Calculated properties

NiFeZnO₄ in Imma, #74, +1% biaxial strain in the (100) plane
functional: DFT (PBE)
net magnetization: 0.00 Bohr magnetons per atom

NbInP₂I₂ in P2/m, #10
functional: DFT (PBE)
D(E) averaged from about 0.2 eV below to about 0.2 eV above EF: 0.533 states/eV per atom

Cd2ZnSe3 in P3m1
functional: PBE0@PBE
theoretical electronic band gap: 2.09 eV
observed: Cd2ZnSe3 (alloy, P63mc): band gap 1.99 eV (295 K, photoluminescence)

TaHfSr₂O₆ in I4/m, #87
functional: DFT (r2SCAN)
D(E) averaged from about 0.2 eV below to about 0.2 eV above EF: 0.220 states/eV per atom

TiHfSrSnO₆ in Pmm2, #25
functional: DFT (PBEsol)
remark: doubtful
CBM effective mass: 0.83 m₀

Ti₃Si₃N₈ in Pm, #6
functional: WC
theoretical electronic band gap: 1.68 eV

PtTaGe in P4/nmm, #129
functional: MACE-MPA-0 (machine-learned potential)
C11: 97.01 GPa
C12: 116.9 GPa
C13: 121.2 GPa
C33: 332.8 GPa
C44: -113.7 GPa

Sn₇Si in P4̄3m, #215
functional: DFT (PBE)
volume per atom: 34.2 Å^3/atom

Ag3NbS4 in P-43m
functional: DFT (PBE)
volume per atom: 28.2 Å^3/atom

MgZn5O6 in P31m
functional: GW (G₀W₀@PBE)
theoretical minimum vertical band gap: 2.260 eV

rhombohedral potassium niobium oxide in R3m, #160, -2.4% uniaxial strain along [11-20]
functional: PET-OMAD-S (machine-learned potential)
strain-induced change in total energy: 3.619 meV per atom
uniaxial stress σ (positive in tension): -3.883 GPa

VTa₃Se₁₀ in Amm2, #38
functional: DFT (PBEsol)
volume per atom: 31.2 Å^3/atom